First-principles data

Task: estimate the PET-OMat-S (machine-learned potential) result for As3KZn4 (space group No. 123).
Answer: bulk modulus 28 GPa

Q: What does DFT-HSE06 give for the lanthanum scandium zinc nitride LaSc$_2$ZnN (space group P4/mmm)?
A: The bulk modulus is 88 GPa.

Q: What does PET-OMat-S (machine-learned potential) give for Al$_3$B$_3$N$_3$P$_2$As (space group P1)?
A: The bulk modulus is 136 GPa.

Task: estimate the DFT-r2SCAN result for kesterite Cu$_2$ZnSiS$_4$ (space group I$\bar{4}$).
Answer: bulk modulus 86 GPa

Task: estimate the PET-OMat-S (machine-learned potential) result for CrMo$_7$ intermetallic (space group P4/mmm).
Answer: bulk modulus 242 GPa

Task: estimate the DFT-r2SCAN result for BaPb$_2$Te$_2$Se (space group Immm).
Answer: bulk modulus 40 GPa

Q: What does DFT-PBEsol give for the manganese gallium germanide Mn$_6$GaGe (space group P$\bar{6}$m2)?
A: The bulk modulus is 210 GPa.

Task: estimate the rVV10 result for Hf$_2$MnSe$_3$S$_3$ (space group Cm).
Answer: bulk modulus 36 GPa

Q: What does rev-vdW-DF2 give for ZrS2 (space group R-3m)?
A: The bulk modulus is 37 GPa.
As measured, ZrS2 (P-3m1) has a bulk modulus of 32.7 GPa (powder, synchrotron XRD without pressure medium).

Task: estimate the DFT-r2SCAN result for YSb2O4Cl (space group P4/mmm).
Answer: bulk modulus 85 GPa

Task: estimate the MACE-MPA-0 (machine-learned potential) result for Hf$_2$VRu intermetallic (space group P4/mmm) (fixed Hf$_2$TaRu cell).
Answer: bulk modulus 105 GPa

Task: estimate the DFT-r2SCAN result for the sodium ruthenium sulfide NaRuS$_2$ (space group P$\bar{3}$m1).
Answer: bulk modulus 75 GPa

Q: What does DFT-r2SCAN give for AlTa$_2$W$_8$ intermetallic (space group C2/m)?
A: The bulk modulus is 270 GPa.

Q: What does DFT-HSE06 give for the niobium boride NbB$_4$ (space group Immm)?
A: The bulk modulus is 259 GPa.

Task: estimate the PET-OMat-S (machine-learned potential) result for Li$_2$Lu$_2$Pd$_2$SnSi (space group R3m).
Answer: bulk modulus 93 GPa

Task: estimate the PET-OMat-S (machine-learned potential) result for HfW$_3$C$_2$N$_2$ (space group C2/m).
Answer: bulk modulus 309 GPa

Task: estimate the DFT-HSE06 result for ZrGa$_{12}$ intermetallic (space group Fm$\bar{3}$m).
Answer: bulk modulus 59 GPa

Task: estimate the SevenNet-0 (machine-learned potential) result for the strontium cobalt antimonide SrCoSb (space group P6$_3$/mmc).
Answer: bulk modulus 50 GPa

Q: What does DFT-PBEsol give for In$_6$P$_2$AsSb$_3$ (space group P3m1)?
A: The bulk modulus is 50 GPa.

Q: What does DFT-PBEsol give for Sc$_3$Li$_4$ intermetallic (space group I4/mmm)?
A: The bulk modulus is 29 GPa.

Task: estimate the DFT-PBEsol result for Mn$_2$CoMg intermetallic (space group F$\bar{4}$3m) (remark: not the ground state).
Answer: bulk modulus 128 GPa

Q: What does MACE-MPA-0 (machine-learned potential) give for Ta2Mo3 (space group C2/m)?
A: The bulk modulus is 290 GPa.

Q: What does rev-vdW-DF2 give for Hf3SSe5 (space group P31m)?
A: The bulk modulus is 35 GPa.

Q: What does DFT-PBEsol give for Hf$_2$MoPt intermetallic (space group P4/mmm)?
A: The bulk modulus is 189 GPa.